Computed values

SnNbTiHf, (110)-oriented slab, around 12 angstroms thick, outermost tin swapped out for indium | HSE12+SOC | calculated band gap: 0.00 eV
tetragonal AgRbC2 (1 1 0) surface (space group No. 123), 12.6 Å thin film | HISS | calculated band gap: 3.96 eV
TaPt2Ni (space group F222) | PBEsol+DMFT | calculated band gap: 0.00 eV
hexagonal RuBa3N3 (0001) surface (space group No. 176), 5.5 Å thin film | HSE06 | calculated band gap: 0.00 eV
tetragonal Zn2SrGe2 (space group No. 129) | HSE06 | calculated band gap: 0.00 eV; vs observed: Zn2SrGe2 (I4/mmm): band gap = 0 eV (metallic, no gap)
tetragonal TaHfSe (space group No. 129), two-dimensional crystal, 2 layers thick | LDA | calculated band gap: 0.00 eV
orthorhombic Ga2Zn2Cu7 (0 1 0) surface (space group No. 44), 16.2 Å thin film | MS-B86bl | calculated band gap: 0.00 eV
orthorhombic Zn3Zr2 (space group No. 43) | PBEsol | calculated band gap: 0.00 eV
orthorhombic ScLuS2Br2 (space group No. 25), two-dimensional crystal, 1-layer slab | HSE06+D3(BJ) | calculated band gap: 3.36 eV
orthorhombic TlLi2Cl3 (0 1 0) surface (space group No. 71), 7.7 Å thin film | PBEsol | calculated band gap: 3.22 eV
monoclinic RuNb4 (space group No. 12) | PBEsol | calculated band gap: 0.00 eV
AgAuAl (space group Fmm2) | HSE12s | calculated band gap: 0.00 eV
NbPd3Zn2 (space group P4/mmm), (110) surface, 6.0 Å film | HSEsol | calculated band gap: 0.00 eV
triclinic MnTlLi2Br6 (1 0 0) surface (space group No. 2), 20.8 Å thin film | PBEsol (remark: doubtful: the cells may differ in a second way, such as a distortion that only some of them made, so their differences needn't come from the stated change) | calculated band gap: 0.00 eV
tetragonal Ni2La3N3P2 (space group No. 139) | HSE06 | calculated band gap: 0.00 eV
orthorhombic Zr3N2 (space group No. 71) | LDA | calculated band gap: 0.00 eV
orthorhombic Ni3Ge2 (space group No. 51) | HSEsol | calculated band gap: 0.00 eV
Nb2W5 (space group R-3m) | HSE06 | calculated band gap: 0.00 eV
hexagonal ZnCaSi (11-20) surface (space group No. 194), 4.2 Å thin film | HSE06 | calculated band gap: 0.58 eV
cubic IrMn3 (space group No. 221) | rev-vdW-DF2 | calculated band gap: 0.00 eV; vs observed: IrMn3 (L12 (AuCu3 type), Pm-3m): band gap = 0 eV (metallic, no gap)
MgCd5Y3Ag3 (space group Imm2) | LDA | calculated band gap: 0.00 eV
rhombohedral AgRbF2 (space group No. 166) | HSE06 | calculated band gap: 4.30 eV
cubic RuMoWV (1 1 0) surface (space group No. 216), 10.8 Å thin film | HSE06 | calculated band gap: 0.00 eV
orthorhombic FeTaSi (space group No. 62) | r2SCAN+rVV10 | calculated band gap: 0.00 eV